First-principles data

* Be4TeO7 (No. 216): HSE calculated smallest direct gap 2.905 eV
* ZrHfGe2O8 (No. 12): GW (G0W0@PBE) calculated smallest direct gap 2.951 eV
* ordered Hf0.5Zr0.5O2 (No. 115): PBE+rVV10L calculated smallest direct gap 4.333 eV
* 4H-carbon, under uniaxial strain of +1.6% in the [0001] direction: B3PW91 calculated smallest direct gap 6.904 eV; vs observed: unstrained C (Fd-3m): smallest direct gap = 7.3 eV (ultraviolet reflectance with Kramers-Kronig analysis)